We ran GFN1-xTB (tight binding) on hexagonal BN (boron nitride) [P-6m2, hexagonal] (remark: without LO-TO splitting) and found that its highest zone-center phonon is 1255 cm-1. In the lab, BN (hexagonal, AA' stacking, P63/mmc) shows a highest zone-centre phonon of 1366 cm⁻¹ (Raman spectroscopy).